Simulation summary

Compound & Space group & Case & expt. & Theory & Remark & Result \\
\hline
Y-Au-Ga compound Y₃Au₂Ga & P4/mmm & - & - & PET-MAD-S 1.6 (machine-learned potential) & - & volume 23.1 Å³/atom \\
yttrium scandium indium nitride (Y₂ScInN₄) & Cmmm & - & - & DFT-r2SCAN & doubtful & static dielectric constant 92.5 \\
strontium calcium magnesium oxide (SrCa₂MgO₄) & Cmmm & - & - & DFT-r2SCAN & doubtful: the cell and its end members may not have kept one structure & energy of mixing from Ca3MgO4 and Sr3MgO4 in the Cmmm structure -5.100 meV/atom \\
Sc2RhZn & P4/mmm & - & - & DFT-PBEsol & doubtful & resistivity from phonons at 300 K (in the basal plane) 16.32 μΩ cm \\
alpha-NbPd₃ & - & - & - & DFT-r2SCAN & - & density of states within about 0.2 eV of the Fermi level 0.454 states/eV per atom; mean Fermi velocity 4.739 10⁵ m/s \\
In₂S₂Te & Cc & - & - & DFT-PBEsol & - & hole mass (harmonic mean over directions) 0.439 m_e; shear modulus (Hill average) 11.14 GPa; Young's modulus (Hill average) 28.19 GPa; highest zone-centre vibration of the computed cell 334.9 cm⁻¹; Poisson's ratio (Hill average) 0.265; longitudinal speed of sound in a polycrystal 2.716 km/s \\
Zn4InGaO7 & P63/mmc & -1.2% biaxial strain in the (11-20) plane & unstrained Zn4InGaO7 (P63/mmc): a = 3.285, c = 32.906 Å (single crystal, single-crystal XRD) & DFT-r2SCAN & - & lattice constant c 32.44 Å; density 6.128 g/cm³; mean distance to the nearest neighbour 1.957 Å; shortest distance from Ga to its first shell of neighbours 1.891 Å; longest distance from Ga to its first shell of neighbours 1.954 Å; strain normal to the (11-20) plane 1.327 % \\
SnMoO4 & I41md & - & - & DFT-PBEsol & not the ground state & transverse speed of sound in a polycrystal 3.707 km/s; elastic Debye temperature 543.5 K \\
Pt2Mo-type VNi2 & Immm & -1.6% biaxial strain in the (010) plane & unstrained VNi2 (Immm): volume = 11.57 Å³/atom (diffraction) & DFT-r2SCAN & - & volume 11.0 Å³/atom \\
cesium rubidium gold fluoride (CsRbAuF₆) & Cm & biaxial ε_∥ = +3%, (010) plane & - & DFT-r2SCAN & - & lattice constant a 11.27 Å; lattice constant b 5.920 Å; density 5.201 g/cm³; mean distance to the nearest neighbour 2.227 Å; strain normal to the (010) plane -1.874 % \\
MoSeTe & R3m & - & - & rev-vdW-DF2 & - & volume 22.9 Å³/atom \\
Se₄O₉ & R-3 & - & - & OFR2 & - & hole mass (harmonic mean over directions) 4.538 m_e \\
ordered MoSi₀.₅Ge₀.₅ & Pmmm & - & - & TPSS & doubtful: it includes the strain energy of another functional's geometry & formation energy 0.04 eV/atom \\
Ti₃TaNb₂W₃Al₃ & Imm2 & biaxial ε_∥ = +2%, (001) plane & - & PET-OMat-S+D3(BJ) (machine-learned potential) & without LO-TO splitting & highest zone-center phonon frequency 339 cm-1 \\
GaAlN2 & Cm & +2.25% uniaxial strain along [100] & - & r²SCAN+D4 & - & calculated band gap 3.34 eV \\
scandium aluminate (ScAlO₃) & R32 & - & - & MS1 & doubtful & mean electron effective mass 2.00 m_e \\